Simulation summary

compound	space group	case	method	remark	result	experiment
Ag2I3	R-3c, no. 167	4.5 GPa	r2SCAN	-	density of states within about 0.2 eV of the Fermi level 0.900 states/eV per atom	-
Au2PbS3	Cc, no. 9	uniaxial strain ∥ [010]: -0.5%	optB86b-vdW	-	hole mass (harmonic mean over directions) 0.392 m_e	-
AgScO2	I41/amd, no. 141	-	MACE-MPA-0+D3(BJ) (machine-learned potential)	-	lowest optical phonon at the zone centre (negative if imaginary) -25.94 cm⁻¹	-
In2TeS	Ima2	-	PET-OMat-S (machine-learned potential)	-	formation energy -0.36 eV per atom	-
RbCoPBr	Cc	-	PBEsol	-	net magnetic moment 0.50 μB per atom	-
MgAgB2	P-6m2	at 6 GPa	PBE+D4	-	volume 11.7 Å³ per atom	-
CdZn3S2Se2	P3m1	-	PBE	-	elastic constant C13 35.19 GPa; elastic constant C33 113.5 GPa; elastic constant C44 20.68 GPa; Poisson's ratio (Hill average) 0.313; longitudinal speed of sound in a polycrystal 4.359 km/s; transverse speed of sound in a polycrystal 2.275 km/s	-
α-zirconium	-	-	PBEsol	-	density of states within about 0.2 eV of the Fermi level 1.022 states/eV per atom; mean Fermi velocity 3.338 10⁵ m/s; Drude plasma energy (mean over directions) 4.120 eV; Drude plasma energy (in the basal plane) 3.961 eV; Drude plasma energy (along c) 4.420 eV; resistivity times mean free path, ρλ (mean over directions) 12.68 10⁻¹⁶ Ω m²	-
alpha-trizinc diphosphide	-	+1.6% equibiaxial strain in (001)	PBE	doubtful: the gap is so narrow that the bands may be inverted	mean electron effective mass 0.17 electron masses	-
SnGeSi12	R3m	-1.5% biaxial strain in the (0001) plane	PBEsol	-	volume 20.6 Å³ per atom	-
chalcopyrite AISe	-	+1% equibiaxial strain in (001)	LDA	-	volume 26.8 Å³ per atom	unstrained AgInSe2 (I-42d): volume 27.27 Å³/atom (diffraction)
Pt5RuGe2Si	Pm	+2% biaxial strain in the (100) plane	PBEsol	-	density of states within about 0.2 eV of the Fermi level 0.508 states/eV per atom	-
Ga2AlAs3	P3m1	-	PBEsol	-	volume 22.8 Å³ per atom	-
WO2	P21/c	-	PBE	-	density of states within about 0.4 eV of the Fermi level 0.207 states/eV per atom	-
Ti3Co3Si2Ge	P-6, no. 174	-2% equibiaxial strain in (0001)	PBE	-	lattice constant a 5.967 Å; lattice constant c 3.774 Å; density 6.410 g/cm³; mean distance to the nearest neighbour 2.397 Å; shortest distance from Ti to its first shell of neighbours 2.564 Å; longest distance from Ti to its first shell of neighbours 3.107 Å	-
potassium tetrafluorogallate	I-4m2, no. 119	-	PET-MAD-S 1.6+D3(BJ) (machine-learned potential)	-	bulk modulus 31 GPa	-